Simulation summary

Sc substituting for Y in Y2IrAl3 (P63/mmc) (1 in 12) was studied in MS-B86bl, where its electronic density of states near the Fermi level (within about 0.4 eV) equals 0.520 states/eV per atom.
A (0001) film of Li (about 15 Å thick, with Mg for the outermost Li) was studied in HSE12, where its calculated energy gap equals 0.00 eV.
Within HISS, a neutral H interstitial in Sn5Si2Ge7 (R3m, rhombohedral) (42-atom simulation cell) is found to have an electronic density of states near the Fermi level (within about 0.4 eV) of 0.088 states/eV per atom.
ordered Mg0.25Zn0.75Se (I-42m, tetragonal) was studied in HISS, where its calculated maximum gap around the Fermi energy equals 3.135 eV and its calculated energy gap between occupied and unoccupied states equals 3.135 eV.
A Ta dopant on a Zr site (14-fold site) in Zr6CoGa2 (P-62m, hexagonal) (5.56% Ta doping) was studied in r²SCAN, where its electronic density of states near the Fermi level (within about 0.4 eV) equals 0.983 states/eV per atom.
Mn substituting for Cr in CrAuF6 (R-3) (1 in 4) was studied in PBEsol+U, where its total spin moment per cell equals 5 μB and its max. atomic spin moment ms equals 2.893 μB.
A two-dimensional crystal of simple hexagonal graphite (carbon) (4-layer) was studied in r²SCAN (remark: doubtful), where its workfunction equals 4.30 eV. In experiments on C (P63/mmc), the work function is 4.8 eV (film, 7 layers, Kelvin probe force microscopy in ultra-high vacuum).
Within AM05, the (110) surface of BaScCuTe3 (P21/m) (7.6 Å film) (remark: doubtful: it includes the strain energy of another functional's geometry) is found to have a surface energy σ of 0.41 J/m2.
Within PET-OMat-S (machine-learned potential), a neutral Zn-on-Te antisite (site 2 of 3) in HgZn5S3Te3 (P3m1) (36-atom cell, from the pure elements) is found to have a formation enthalpy of 2.87 eV.
Within HSE, an As dopant on a Te site (next to 1 V and 2 Zr) in a sheet of ZrVTe4 (1/24 substitution) is found to have a total spin moment per cell of 9.075 μB and a max. atomic spin moment ms of 1.921 μB.
Within HSE, FrAgSnF6 (P312, trigonal) is found to have an effective mass of electrons of 0.59 m_0.
the YCo2In (001) surface (Pmma, orthorhombic) (7.1 Å slab) was studied in HISS, where its electronic density of states near the Fermi level (within about 0.2 eV) equals 0.336 states/eV per atom, its spin polarization P close to the Fermi level equals 10.62 % and its max. atomic spin moment ms equals 2.074 μB.
Within GGA-PBEsol, Zr2Rh2Ag (P4/mbm, tetragonal) (remark: doubtful) is found to have an electronic density of states near the Fermi level (within about 0.2 eV) of 0.796 states/eV per atom.
A (10-10) slab of GaF3 (gallium(III) fluoride) (~7 Å thick, outermost F replaced by Cl) was studied in GGA-PBEsol, where its conduction band minimum below the vacuum level equals 4.65 eV.
A Ga dopant on a Pt site in HfRhPtZn (I-4m2, tetragonal) (1/8 substitution) was studied in PET-OMat-S (machine-learned potential), where its substitution energy E_sub equals 1.92 eV.
Within r²SCAN, the La2Sc (10-10) surface (R32, rhombohedral) (5.3 Å slab) is found to have a workfunction of 3.03 eV.
Within HSEsol, the TaAu5 (010) surface (Amm2, orthorhombic) (5.6 Å slab) (remark: doubtful: it includes the strain energy of another functional's geometry) is found to have a surface energy σ of 1.20 J/m2.
Within vdW-DF3-opt2, a neutral Sn interstitial in Sn8Ge7Si (P3m1) (48-atom cell) is found to have an electronic density of states near the Fermi level (within about 0.4 eV) of 0.199 states/eV per atom.
A Pb dopant on an In site in Ti4InN (P21/m, monoclinic) (1/4 substitution) was studied in GGA-PBEsol, where its electronic density of states near the Fermi level (within about 0.4 eV) equals 0.889 states/eV per atom.
HfZr4SSe9 (Cm, monoclinic) was studied in rev-vdW-DF2, where its volume equals 24.8 Å³ per atom.
A two-dimensional crystal of ScTeI (Pmmn, orthorhombic) (2-layer) was studied in HSE06+D3, where its ionisation energy equals 5.64 eV.
Within r²SCAN, Pt3PdCoNiSi6 (Pm) is found to have a mean Ni–neighbor distance (10 nearest neighbors) of 2.606 Å and a mean Co–neighbor distance (10 nearest neighbors) of 2.580 Å.
Within r2SCAN+SOC, the CaIrSn3 (100) surface (I4mm, tetragonal) (7.1 Å slab) (remark: doubtful: the cells may differ in a second way, such as a distortion that only some of them made, so their differences needn't come from the stated change) is found to have an electronic density of states near the Fermi level (within about 0.2 eV) of 0.555 states/eV per atom.
ZrTiN (C2/m, monoclinic) was studied in GGA-PBEsol, where its Debye temperature from elastic constants equals 473.5 K.